When RbVP2O8 (C2/m) is calculated with PBEsol, the volume per atom is 14.6 Å³/atom. Experimentally, RbVP2O8 (P21/c) has a volume of 14.31 Å³/atom (diffraction). When AuZn2 (Immm) is calculated with PBEsol, the bulk modulus is 119 GPa. We ran HSE06 on K2PbCd2Te4 (C2/m) (-2% uniaxial strain along [100]) and found that its computed lowest direct bandgap is 2.243 eV, its energy relative to the unstrained structure is 1.877 meV atom⁻¹ and its stress along the uniaxial loading direction (positive for tension) is -0.778 GPa. When ZrCu$_4$Zn (No. 216) is calculated with PBEsol, the volume per atom is 13.3 Å³/atom.